crystal	symmetry	case	theory	result	measured
Rb2NaP	P63/mmc	-0.75% biaxial strain in the (0001) plane	HSE	a-axis length 5.255 Å; length of lattice vector c 11.38 Å; calculated density 2.745 g/cm³; ⟨d_NN⟩ 3.283 Å; smallest first-neighbour distance of rubidium 3.533 Å; longest Rb bond length in the first coordination shell 3.879 Å	-
AgZn2GaSe4 (silver zinc gallium selenide)	I-42m	-1.2% uniaxial deformation along [110]	HSE	a-axis length 5.817 Å; length of lattice vector c 11.35 Å; calculated density 5.400 g/cm³; ⟨d_NN⟩ 2.458 Å; smallest first-neighbour distance of zinc 2.475 Å; longest Zn bond length in the first coordination shell 2.482 Å	unstrained AgZn2GaSe4 (I-42m): a = 5.724, c = 11.337 Å (polycrystal, powder X-ray diffraction)
discandium carbide	P-3m1	-	r²SCAN	a-axis length 3.323 Å; length of lattice vector c 5.661 Å; calculated density 3.127 g/cm³; ⟨d_NN⟩ 2.279 Å; smallest first-neighbour distance of carbon 2.279 Å; longest C bond length in the first coordination shell 2.279 Å	-
C5P4	R3c	at p = 0.5 GPa	r2SCAN+D3(BJ)	a-axis length 9.738 Å; length of lattice vector c 13.34 Å; calculated density 1.673 g/cm³; ⟨d_NN⟩ 1.509 Å; smallest first-neighbour distance of phosphorus 1.544 Å; longest P bond length in the first coordination shell 1.545 Å	-